Formula & Symmetry & System & Theory & Computed band gap [eV] & experiment \\
\hline
spinel cadmium gallate & - & at 4 GPa & WC & 1.7 & CdGa2O4 (Fd-3m) at ambient pressure: band gap = 3.5 eV (powder, diffuse reflectance) \\
KAg$_3$ZrSe$_2$S$_2$ & Cmm2 & +2% biaxial strain in the (001) plane & DFT-HSE06 & 2.2 & - \\
K$_3$Ag$_3$SbAs & R3m & at 6 GPa & DFT-HSE06 & 1.5 & - \\
BaAgBi & P6$_3$/mmc & +3% biaxial strain in the (11-20) plane & r²SCAN+D3(BJ) & 0.0 & - \\